{"formula": "Li4SeS", "sg": "P4/mmm", "xc": "PBE", "highest phonon frequency at q = 0 for the cell used in the calculation [cm⁻¹]": 485.8, "enthalpy of mixing ΔH_mix from the Fm-3m end members Li2Se and Li2S [meV/atom]": 6.741}
{"formula": "InAlSe3", "sg": "R3c", "case": "(11-20) surface, 10.0 Å film", "xc": "PET-OMat-S+D3(BJ) (machine-learned potential)", "γ_surf [J m-2]": 0.47}
{"formula": "Bi2Te3", "sg": "#166", "case": "two-dimensional structure, 1 monolayer", "xc": "PBE+D3(BJ)", "formation enthalpy [eV atom⁻¹]": -0.14}
{"formula": "TiHf2Se6", "sg": "#148", "xc": "PW91", "remark": "doubtful: it includes the strain energy of another functional's geometry", "formation enthalpy [eV atom⁻¹]": -1.26}
{"formula": "L11 NiCu(11-20) surface", "sg": "#166", "case": "8.7 Å thick film", "xc": "LDA", "γ_surf [J m-2]": 2.64}
{"formula": "MoW2NbS8", "sg": "#187", "case": "neutral V_S defect (site 3 of 4), simulation box of 36 atoms", "xc": "LDA", "density of states N(E) averaged over approximately EF ± 0.4 eV [states/eV per atom]": 0.210}
{"formula": "Zr2CS MAX phase", "sg": "P63/mmc", "xc": "r²SCAN+rVV10", "density of states N(E) averaged over approximately EF ± 0.4 eV [states/eV per atom]": 0.211}
{"formula": "IrTaSi", "sg": "#62", "case": "Fe_Ir defect, 1/8 substitution", "xc": "optB88-vdW", "density of states N(E) averaged over approximately EF ± 0.4 eV [states/eV per atom]": 0.367}
{"formula": "AlGaIn2O6", "sg": "#187", "xc": "HSE06@PBE", "computed width of the largest electronic gap close to EF [eV]": 3.170, "computed occupied-unoccupied gap [eV]": 3.170}
{"formula": "body-centered cubic K", "xc": "r2SCAN", "remark": "doubtful", "cell parameter a [Å]": 5.346, "mean NN distance [Å]": 4.629, "minimum interatomic distance [Å]": 4.629, "observed": "a = 5.321 Å (bcc, 293 K)"}
{"formula": "Mo2Ta2SSe7", "sg": "#156", "case": "neutral V_Mo defect (site 1 of 2), simulation box of 36 atoms", "xc": "r²SCAN+D3(BJ)", "average displacement of first-nearest-neighbor atoms away from the defect site [Å]": 0.060, "maximum change in position of a host atom [Å]": 0.106}
{"formula": "Co2MoB4(001) surface", "sg": "#71", "case": "12.4 Å thick film", "xc": "PET-MAD-S 1.6 (machine-learned potential)", "γ_surf [J m-2]": 2.44}
{"formula": "ordered W0.25Mo0.75S2", "sg": "#8", "xc": "PBE+D3(BJ)", "cell parameter a [Å]": 12.13, "lattice constant b [Å]": 3.153, "length of lattice vector c [Å]": 10.93, "theoretical density [g/cc]": 5.854, "mean NN distance [Å]": 2.400, "β (conventional cell) [deg]": 98.63}
{"formula": "Ga3AlPAs2Sb", "sg": "#8", "xc": "MACE-MPA-0 (machine-learned potential)", "K0 [GPa]": 63}
{"formula": "ordered In0.5Ga0.5Se", "sg": "#140", "xc": "PBEsol", "volume per atom [A^3/atom]": 24.5}
{"formula": "VTaC2(110) surface", "sg": "#123", "case": "8.6 Å thick film", "xc": "PW91", "density of states N(E) averaged over approximately EF ± 0.2 eV [states/eV per atom]": 0.548}
{"formula": "TaAsBr", "sg": "R3m", "case": "sheet, 4 layers", "xc": "PBE+D3(BJ)", "computed energy gap [eV]": 0.00}
{"formula": "MoWTaP3", "sg": "#156", "case": "neutral W_Ta defect, simulation box of 24 atoms", "xc": "r2SCAN", "density of states N(E) averaged over approximately EF ± 0.4 eV [states/eV per atom]": 0.398}
{"formula": "α-MoTe2", "case": "Bi_Mo defect, -2% (0001) epitaxial strain, dopant fraction 1/8", "xc": "rev-vdW-DF2", "cell parameter a [Å]": 3.463, "length of lattice vector c [Å]": 14.83, "mean dopant-site bond length (CN = 6) [Å]": 3.043, "atomic volume change ΔΩ/Ω0 [%]": 4.398}
{"formula": "Al4YLa3O12", "sg": "#229", "xc": "PBEsol", "formation enthalpy [eV atom⁻¹]": -3.38}
{"formula": "face-centered cubic Pd(111) surface", "case": "4.6 Å thick film", "xc": "revPBE", "work function Φ [eV]": 4.92, "observed": "work function = 5.55 eV ((111) face)"}
{"formula": "ordered Hf0.5Zr0.5O2(110) surface", "sg": "#88", "case": "3.6 Å thick film", "xc": "HSE06@PBE", "valence band maximum below the vacuum level [eV]": 7.26}
{"formula": "ordered FeSe0.5Te0.5(11-20) surface", "sg": "#187", "case": "3.9 Å thick film", "xc": "PW91", "computed energy gap [eV]": 0.00}
{"formula": "CdAgLi2", "case": "slab model of the (110) surface, film thickness ~9 Å", "xc": "PBE", "work function Φ [eV]": 3.77}
{"formula": "In2Ni3Sb2", "sg": "#12", "xc": "PBE", "remark": "without LO-TO splitting", "highest optical phonon frequency at Γ [cm⁻¹]": 211}
{"formula": "Mo2W2S5Se3", "sg": "#8", "case": "two-dimensional structure, 1 monolayer", "xc": "HSE06@PBE", "remark": "doubtful", "valence band maximum below the vacuum level [eV]": 5.65}
{"formula": "HfLiGa", "sg": "P-6m2", "case": "(11-20) surface, 8.8 Å film", "xc": "PBE", "work function Φ [eV]": 3.97}
{"formula": "BiInSb2Te6", "sg": "Cm", "case": "sheet, 1 layer", "xc": "LDA", "remark": "doubtful", "valence band maximum below the vacuum level [eV]": 5.37}
{"formula": "AlInTe3", "sg": "#148", "xc": "PBEsol", "cell parameter a [Å]": 7.190, "length of lattice vector c [Å]": 19.52, "theoretical density [g/cc]": 5.981, "mean NN distance [Å]": 2.793, "minimum interatomic distance [Å]": 2.771}
{"formula": "W2TaTi(010) surface", "sg": "#35", "case": "9.0 Å thick film", "xc": "LDA", "mean NN distance [Å]": 2.680, "z_max − z_min of the slab's atomic positions [Å]": 6.763, "minimum interatomic distance [Å]": 2.655}
{"formula": "Si4Ge3C", "sg": "#215", "xc": "MACE-MPA-0 (machine-learned potential)", "volume per atom [A^3/atom]": 18.4}
{"formula": "InTe", "sg": "#160", "case": "two-dimensional structure, 1 monolayer", "xc": "PBEsol+D3(BJ)", "cleavage energy Ecl [J m-2]": 0.55}